Q: What does LDA give for the neutral Ge(Si) defect in SiGe (space group Iba2) (32-atom host supercell, Si-rich regime) (remark: doubtful: it includes the strain energy of another functional's geometry)?
A: The defect formation energy is -0.32 eV.

Q: What does r²SCAN give for Zn substituting for Pt in PtPdSi2 (space group Pmc21) (25% Zn)?
A: The lattice constant a is 3.548 Å, the lattice constant b is 6.047 Å, the lattice constant c is 5.585 Å, the mean distance from the doped site to its 10 nearest neighbours is 2.655 Å and the change in volume per atom is 0.168 %.

Task: estimate the Stillinger-Weber (force field) result for Zn2SSe (space group P3m1).
Answer: volume 21.4 Å³/atom

Q: What does LDA give for the neutral V(As) defect (site 1 of 4) in Ga2Al3As4Sb (space group Cm) (30-atom supercell, referenced to the pure elements) (remark: doubtful: it includes the strain energy of another functional's geometry)?
A: The defect formation energy is 3.46 eV.

Task: estimate the PET-OMat-S (machine-learned potential) result for Li substituting for Mg in MgHgS2 (space group R3m) (1 in 7).
Answer: substitution energy 1.29 eV

Q: What does GGA-PBE give for a freestanding sheet of 2H-tungsten telluride (space group P63/mmc) (thickness of 4 layers)?
A: The electron affinity is 3.63 eV.

Q: What does GGA-PBE give for the (110) face of TiSnSe4 (space group Imma) (7.8 Å thick)?
A: The ionization energy is 5.70 eV.

Task: estimate the GGA-PBE result for the neutral H(i) defect in Cu3PS4 (copper thiophosphate) (space group Pmn21) (32-atom supercell).
Answer: calculated widest gap near the Fermi level 0.439 eV and calculated gap between filled and empty levels 0.000 eV

Task: estimate the HSE06 result for a freestanding sheet of CrSiTe3 (chromium silicon telluride) (space group R-3) (1 monolayer).
Answer: ionization energy 5.32 eV

Q: What does r²SCAN give for the Ca(Sr) defect in SrPtAs (space group P63/mmc) (dopant: Ca, 25%) (remark: doubtful)?
A: The density of states within about 0.4 eV of the Fermi level is 0.517 states/eV per atom.

Task: estimate the LDA result for a sheet of α-GeSe (space group Pnma) (3 layers).
Answer: ionization energy 4.47 eV
In the lab, GeSe (orthorhombic layered, Pnma) shows an ionisation energy of 5.48 eV (XPS).

Q: What does r2SCAN+D3(BJ) give for a sheet of AsPTe3 (space group C2/m) (2 layers)?
A: The mean distance to the nearest neighbour is 2.644 Å, the height between the outermost atoms is 13.40 Å and the mean spacing of the layers is 7.260 Å.

Task: estimate the LDA result for the In(Al) defect in D03-ordered triiron aluminide (1/8 substitution).
Answer: net spin moment of the cell 43.6 μB and largest spin moment on one atom 2.274 μB

Q: What does PBE+D3(BJ) give for a freestanding sheet of GaTeCl (space group Pnnm) (1 monolayer)?
A: The ionization energy is 6.50 eV.

Task: estimate the GGA-PBE result for Ga3BP4 (space group P-43m).
Answer: mean electronic relative permittivity 11.11, long-wavelength refractive index (mean over directions) 3.332 and birefringence (extraordinary less ordinary index) 0.000

Task: estimate the GGA-PBE result for the (100) face of WRuO4 (space group Cmmm) (3.4 Å thick).
Answer: calculated band gap 0.00 eV